Calculated properties

rhombohedral ordered Sn$_{0.5}$Ge$_{0.25}$Si$_{0.25}$ [R3m, rhombohedral], biaxially strained by -3% in the (0001) plane; DFT-PBEsol; volume per atom 26 A^3/atom
monoclinic CdPb$_{3}$Se$_{2}$STe [Cm, monoclinic]; PET-OMAD-S (machine-learned potential); volume per atom 30 A^3/atom
tetragonal LaCoIrGe$_{2}$ [I$\bar{4}$m2, tetragonal]; r²SCAN-L; volume per atom 18 A^3/atom
trigonal ScInAl$_{2}$O$_{6}$ [P$\bar{3}$m1, trigonal], pressurized to 4 GPa; DFT-HSE06; volume per atom 10 A^3/atom
orthorhombic KAgSe [Cmcm, orthorhombic]; OFR2; volume per atom 28 A^3/atom; vs expt.: KAgSe (P4/nmm): volume 25.84 Å³/atom (diffraction)
rhombohedral VB$_{2}$ (vanadium diboride) [R$\bar{3}$m, rhombohedral]; r²SCAN-L; volume per atom 9 A^3/atom; vs expt.: VB2 (P6/mmm): volume 7.82 Å³/atom (diffraction)
trigonal CdZrSeO$_{6}$ [P312, trigonal]; LDA+U; volume per atom 12 A^3/atom
W2VS3Se3 [Cm]; r²SCAN+D3(BJ); volume per atom 19 A^3/atom
monoclinic Al$_{2}$BiSbTe$_{4}$ [P2/m, monoclinic]; PET-OMAD-S (machine-learned potential); volume per atom 27 A^3/atom
InGa3P3Sb [P3m1], at 3 GPa; PBEsol+D3(BJ); volume per atom 22 A^3/atom
rhombohedral Cs$_{2}$SeN$_{2}$ [R$\bar{3}$m, rhombohedral]; SCAN; volume per atom 31 A^3/atom
KSeO4 [P-1]; OFR2; volume per atom 17 A^3/atom
tetragonal ordered In$_{0.25}$Ga$_{0.75}$N [P$\bar{4}$m2, tetragonal]; DFT-PBEsol; volume per atom 12 A^3/atom
tetragonal ordered BeS$_{0.5}$Se$_{0.5}$ [P$\bar{4}$m2, tetragonal], pressurized to 2 GPa; DFT-PBEsol; volume per atom 15 A^3/atom
tetragonal LiAgGa$_{2}$Se$_{4}$ [I$\bar{4}$, tetragonal]; DFT-r2SCAN; volume per atom 24 A^3/atom
Bi2O2Se [I4/mmm], at 5 GPa; DFT-PBEsol; volume per atom 17 A^3/atom; vs expt.: Bi2O2Se (I4/mmm) at ambient pressure: volume 18.49 Å³/atom (diffraction)
orthorhombic AgInSn [Pmc2$_{1}$, orthorhombic]; PET-OMat-S (machine-learned potential); volume per atom 24 A^3/atom
tetragonal NaVNiAs$_{2}$ [I$\bar{4}$m2, tetragonal]; N12; volume per atom 17 A^3/atom
tetragonal AgAuCaGeTe$_{4}$ [I$\bar{4}$, tetragonal]; GAM; volume per atom 37 A^3/atom
orthorhombic ordered CdBeS$_{1.5}$Se$_{0.5}$ [Amm2, orthorhombic], pressurized to 10 GPa; DFT-r2SCAN; volume per atom 18 A^3/atom
hexagonal BaAgSn [P$\bar{6}$m2, hexagonal]; DFT-r2SCAN; volume per atom 32 A^3/atom
orthorhombic In$_{5}$NP$_{3}$As [Imm2, orthorhombic], under uniaxial strain of -2% in the [100] direction; DFT-r2SCAN; volume per atom 24 A^3/atom
Ti2TaMo2 [R-3m]; DFT-r2SCAN; volume per atom 16 A^3/atom
orthorhombic InTeS [Cmcm, orthorhombic], pressurized to 4.5 GPa; HISS; volume per atom 24 A^3/atom
monoclinic MgSiO$_{3}$ (magnesium metasilicate) [C2/m, monoclinic], biaxially strained by +0.8% in the (001) plane; DFT-PBEsol; volume per atom 10 A^3/atom; vs expt.: unstrained MgSiO3 (Pbca): volume 10.42 Å³/atom (diffraction)
hexagonal MgTi$_{2}$C [P6$_{3}$/mmc, hexagonal]; MACE-MPA-0 (machine-learned potential); volume per atom 15 A^3/atom
CaYAg2Ge2 [P-3m1]; PET-OMat-S (machine-learned potential); volume per atom 22 A^3/atom
Sr2YS3 [P-3m1]; DFT (LDA); volume per atom 23 A^3/atom
Si4C3Ge [P-43m], at 4 GPa; MACE-MPA-0 (machine-learned potential); volume per atom 13 A^3/atom
MgPbF6 [R-3]; DFT-PBEsol; volume per atom 12 A^3/atom
orthorhombic ordered In$_{0.8}$Ga$_{0.2}$As$_{0.2}$Sb$_{0.8}$ [Imm2, orthorhombic], biaxially strained by -2.4% in the (001) plane; PET-OMat-S (machine-learned potential); volume per atom 33 A^3/atom
triclinic CH$_{2}$N$_{4}$ [P1, triclinic]; PET-OMAD-S+D3(BJ) (machine-learned potential); volume per atom 10 A^3/atom